Calculated properties

1. AuIn2 (I4/mmm): SevenNet-0 (machine-learned potential) volume 23.4 Å³ per atom; vs measured: AuIn2 (Fm-3m): volume = 22.91 Å³/atom (diffraction)
2. CsKAgLaCl6 (F-43m): r2SCAN+rVV10 hole mass (harmonic mean over directions) 0.908 m_e
3. BaSrTi2O6 (Pm), +3% uniaxial strain along [100]: LDA+U calculated band gap 2.16 eV; vs measured: Ba0.5Sr0.5TiO3 (alloy, Pm-3m): optical gap = 3.05 eV (film, spin-coated at 5500 rpm on Si(100), annealed 850 C, reflectance Tauc plot)
4. ordered W$_{0.5}$Mo$_{0.5}$N (P3m1), P3m1 configuration, 6% heteroatomic pairs: PET-OMat-S (machine-learned potential) formation energy -0.39 eV per atom
5. Sn$_{2}$GeSe$_{6}$ (P$\bar{3}$1m), (0001) in-plane biaxial strain of +2.4%: LDA (remark: without LO-TO splitting) highest zone-center phonon 242 cm⁻¹
6. BiBa$_{4}$AsSb$_{2}$O$_{12}$ (I4/mmm), uniaxial [001] strain of +1%: PBEsol density of states within about 0.4 eV of the Fermi level 0.073 states/eV per atom, energy relative to the unstrained cell 0.749 meV/atom, uniaxial stress, positive in tension 1.802 GPa
7. Pd (Fm-3m): PBEsol density of states within about 0.2 eV of the Fermi level 2.120 states/eV per atom, mean Fermi velocity 2.954 10⁵ m/s, shear modulus (Hill average) 53.61 GPa, Young's modulus (Hill average) 147.9 GPa, elastic constant C11 245.0 GPa, elastic constant C12 183.2 GPa; vs measured: shear modulus = 44 GPa (fcc), Young's modulus = 117 GPa (cold worked), C11 = 227.1 GPa (single crystal, 300 K), C12 = 175.2 GPa (280 K)
8. NiCl2 (P-3m1): LDA largest spin moment on one atom 1.389 μB; vs measured: NiCl2 (R-3m): ordered moment = 2.11 μB (for Ni)
9. FeNi (R$\bar{3}$m): r2SCAN density of states within about 0.2 eV of the Fermi level 0.845 states/eV per atom, mean Fermi velocity 3.798 10⁵ m/s, spin polarisation near the Fermi level -68.74 %, largest spin moment on one atom 2.808 μB; vs measured: Fe0.5Ni0.5 (alloy, Fm-3m): ordered moment = 2.54 μB (single crystal, for Fe, 300 K, disordered, neutron scattering)
10. BaSb$_{2}$ (P2$_{1}$/m): r2SCAN (remark: doubtful) density of states within about 0.2 eV of the Fermi level 0.090 states/eV per atom
11. T-La2CuO4 (I4/mmm): LDA (remark: doubtful) density of states within about 0.2 eV of the Fermi level 0.135 states/eV per atom
12. wurtzite InN, (11$\bar{2}$0) in-plane biaxial strain of -1.5%: PBE (remark: without LO-TO splitting) highest zone-center phonon 551 cm⁻¹; vs measured: InN (F-43m): highest zone-centre phonon = 457 cm⁻¹ (film, Raman scattering)